First-principles data

Crystal  Symmetry  Case  experiment  Theory  Remark  Result
GdNi4Ge  Cmmm  -  -  r2SCAN meta-GGA  -  volume 13.8 Å³/atom
Zr8Bi  I4/mmm  neutral bismuth self-interstitial, 27-atom cell, Zr-rich  -  DFT-LDA  doubtful: it includes the strain energy of another functional's geometry  defect formation energy 3.15 eV
AuIn2Sn2Sb  R-3m  neutral indium-site vacancy, 24-atom cell  -  DFT-LDA  doubtful  density of states within about 0.4 eV of the Fermi level 0.482 states/eV per atom
211 MAX phase Ta2AlC  -  arsenic-for-aluminum substitution, 1 in 8  -  SevenNet-l3i5 (machine-learned potential)  -  substitution energy 0.15 eV
WPd3  Pmmn  (100) slab, 6.8 Å film  -  HSE06 hybrid DFT  -  density of states within about 0.2 eV of the Fermi level 0.669 states/eV per atom
NbAu2  P6/mmm  antimony-for-niobium substitution, 11.1% Sb  -  r2SCAN meta-GGA  -  lattice constant a 4.691 Å; lattice constant c 2.757 Å; mean distance from the doped site to its 14 nearest neighbours 3.032 Å; change in volume per atom 1.679 %
CaCu5-type lanthanum pentanickel  -  zinc-for-nickel substitution (6-fold site), 10% Zn  -  rSCAN  -  density of states within about 0.4 eV of the Fermi level 0.804 states/eV per atom; spin polarisation near the Fermi level -37.80 %; net spin moment of the cell 2.104 μB; largest spin moment on one atom 0.344 μB
KNaEuNbO5  P4/nmm  -  -  DFT (PBEsol)  -  largest spin moment on one atom 6.087 μB
Ba5Al5Sn  P-6m2  gallium-for-aluminum substitution (4-fold site), 1 in 20  -  DFT (PBEsol)  -  substitution energy -0.30 eV
ZnWN2  P6_3mc  -  -  MS1  doubtful: it includes the strain energy of another functional's geometry  energy of formation -0.20 eV/atom
U2Co2In  P4/mbm  (100) slab, 3.7 Å film  -  DFT (PBEsol)  -  surface energy 1.90 J/m2
K2HfH6  P-62m  (10-10) slab, 5.4 Å film  -  WC  -  computed band gap 3.00 eV
Cr3PtAu4  Cmmm  -  -  DFT (PBEsol)  not the ground state; doubtful: it relaxed to a cell whose proportions differ from the given one's by over 8%  energy of mixing from Cr3Pt5 and Cr3Au5 in the Cmmm structure 65.97 meV/atom; Poisson's ratio (Hill average) 0.379; longitudinal speed of sound in a polycrystal 3.697 km/s; transverse speed of sound in a polycrystal 1.634 km/s; elastic Debye temperature 218.2 K
Y6RuGa2  P-62m  (10-10) slab, 13.4 Å film  -  HSE06 hybrid DFT  -  computed band gap 0.00 eV
Y3ScO6  Cmc2_1  neutral scandium on the yttrium site (6-fold site), 40-atom cell, from the pure elements  -  DFT (PBEsol)  -  defect formation energy 0.31 eV
Ba3RuN3  P63/m  (0001) surface, 8.2 Å film  -  HSE06 hybrid DFT  -  work function 2.46 eV
BaIrNiSi2  I-4m2  -  -  OFR2  -  density of states within about 0.2 eV of the Fermi level 0.528 states/eV per atom
Bi2Se2Te  Immm  (100) surface, 8.5 Å film  bulk Bi2Se2Te (alloy, R-3m): band gap = 0.25 eV (ARPES at 10-80 K)  HSE12s  -  computed smallest direct gap 1.625 eV
TiMo4  R-3m  (10-11) slab, 11.0 Å film  -  HSE06 hybrid DFT  -  density of states within about 0.2 eV of the Fermi level 0.537 states/eV per atom
BaO6Br2  C2/c  neutral Br vacancy, 36-atom cell, from the pure elements  -  MACE-MPA-0 (machine-learned potential)  -  defect formation energy 1.23 eV
indium(II) telluride-II  -  antimony-for-indium substitution, 12.5% Sb  -  r2SCAN meta-GGA  doubtful: the k-mesh, or the interpolation on it, may be too coarse  change in volume per atom 1.563 %
RbK2Bi  P-6m2  (11-20) surface, 12.4 Å film  -  HSE06 hybrid DFT  -  computed smallest direct gap 0.483 eV
Ti2HgBr4  C2/m  neutral bromine-site vacancy (site 2 of 2), 28-atom cell  -  AM05  -  net spin moment of the cell 1 μB; largest spin moment on one atom 0.318 μB
VAlO3  P2_1/m  (100) slab, 9.8 Å film  -  PBEsol+U  not the ground state  ionization energy 5.52 eV